DFT results

| Crystal | Space group | Case | experimental value | Method | Remark | Result |
|---|---|---|---|---|---|---|
| alpha-elemental gallium | - | (100) slab, 6.8-Å-thick slab | Ga (Cmce): work function 4.25 eV | GGA-PBEsol | - | workfunction 4.55 eV |
| Hf3Zr2C5 | R-3m | - | - | r²SCAN | doubtful: it includes the strain energy of another functional's geometry | formation energy per atom -1.13 eV per atom |
| chalcopyrite magnesium silicon nitride | I-42d | (110) slab, 4.9-Å-thick slab | - | PET-MAD-S 1.6 (machine-learned potential) | - | surface energy σ 2.21 J/m^2 |
| ThCr2Si2-type LaPd2As2 | - | (100) slab, 10.6-Å-thick slab | - | r2SCAN+SOC | doubtful: it includes the strain energy of another functional's geometry | surface energy σ 1.10 J/m^2 |
| Ba3SrBi2 | Immm | - | - | GGA-PBEsol | without LO-TO splitting | highest Γ-point phonon frequency 114 cm⁻¹ |
| Pt3Ge | C2/m | (010) slab, 7.8-Å-thick slab | - | GGA-PBEsol | - | workfunction 5.30 eV |
| CuBi2 | I4/mcm | (101) surface, 11.0 Å film | - | SevenNet-l3i5 (machine-learned potential) | - | surface energy σ 0.29 J/m^2 |
| chalcopyrite ZnGeP2 | I-42d | neutral Zn vacancy, 40-atom cell | - | GGA-PBE | doubtful | net magnetic moment of the simulation cell (spin only) 0.373 μ_B; largest single-site spin moment (m_max) 0.028 μ_B |
| Sr4AlTaO8 | C2/m | N atom occupying an O lattice site (NO) (next to 1 Ta), 12.5% N doping | - | GGA-PBE | doubtful | largest single-site spin moment (m_max) 0.558 μ_B |
| PdNiGeSi | Pmc2_1 | (010) slab, 12.1-Å-thick slab | - | GGA-PBE | - | workfunction 4.27 eV |
| LaY2BiSe4 | P4/mmm | - | - | GGA-PBE | doubtful: the cell and its end members may not have kept one structure | ΔE_mix vs. Pm-3m LaY3Se4 and Pm-3m LaBi3Se4 45.26 meV/atom |
| Al6As5P | P31m | (10-10) slab, 18.1-Å-thick slab | - | HSE | - | conduction band minimum below the vacuum level 3.61 eV |
| SnSi2 | I41/amd | (110) surface, 8.7 Å film | - | r²SCAN | - | workfunction 4.78 eV |
| GaAl2As3 | Imm2 | Te atom occupying an As lattice site (TeAs) (next to 2 Al and 2 Ga), sublattice concentration 1/15 | - | GGA-PBEsol | - | calculated largest energy gap near the Fermi level 1.331 eV; calculated occupied-unoccupied gap 0.000 eV |
| MnP-type iron(III) phosphide | Pnma | (100) slab, 5.1-Å-thick slab | - | GGA-PBEsol | not the ground state | surface energy σ 2.81 J/m^2 |
| hexagonal vanadium disilicide | - | (0001) slab, 4.2-Å-thick slab | VSi2 (P6222): work function 3.2 eV (298 K) | GGA-PBEsol | - | workfunction 4.42 eV |
| IrSeTe | R3 | neutral Te vacancy (site 1 of 2), 24-atom cell, from the pure elements | - | GGA-PBE | - | formation enthalpy 1.63 eV |
| HgZnO2 | P3m1 | - | - | PET-OMat-S+D3(BJ) (machine-learned potential) | - | V/N 14.7 Å³ per atom |
| alpha-AgGaO2 | R-3m | (10-10) surface, 4.3 Å film | - | SevenNet-0 (machine-learned potential) | - | surface energy σ 1.51 J/m^2 |
| CaAg | Cmcm | - | - | GGA-PBEsol | - | average DOS within approximately ±0.2 eV of the Fermi level 0.584 states/eV per atom; avg. Fermi velocity v_F 5.385 10⁵ m/s |
| In2AlN3 | P3m1 | neutral In vacancy (site 2 of 4), 36-atom cell, from the pure elements | - | GGA-PBE | - | formation enthalpy 6.09 eV |
| Sc3InGa2N6 | Cm | - | - | GGA-PBEsol | - | a-axis length 16.12 angstrom; b-axis length 3.149 angstrom; c 5.419 angstrom |
| B2 TiOs | Pm-3m | (110) slab, 10.8-Å-thick slab | - | GGA-PBEsol | - | surface energy σ 3.20 J/m^2 |
| AgNO2 | Imm2 | - | volume 14.10 Å³/atom (diffraction) | r2SCAN+D3(BJ) | - | V/N 13.0 Å³ per atom |